{"compound": "delafossite AgInO2", "space_group": "R-3m, No. 166", "system": "-3% [11-20] uniaxial strain", "method": "rSCAN", "cell volume per atom [Å3/atom]": 14.5, "expt.": "unstrained AgInO2 (R-3m): volume 14.63 Å³/atom (diffraction)"}
{"compound": "InGa6As5Sb2", "space_group": "Imm2, No. 44", "system": "at 3 GPa", "method": "PET-OMat-S (machine-learned potential)", "cell volume per atom [Å3/atom]": 25.0}